DFT results

compound	space group	case	theory	volume [Å³ per atom]	experiment
AuAg3In	R3m	-1.5% biaxial strain in the (0001) plane	r2SCAN	18	-
iridium monosilicide	P213, cubic	ε_[001] = +0.5%, uniaxial	CHGNet 0.3.0 (machine-learned potential)	14	unstrained IrSi (Pnma): volume = 13.99 Å³/atom (diffraction)
TaW2Mo3C6	P3m1, trigonal	-0.75% (0001) biaxial strain	PBE	11	-
Ti5MoC6	C2/m, monoclinic	-	PBEsol	10	-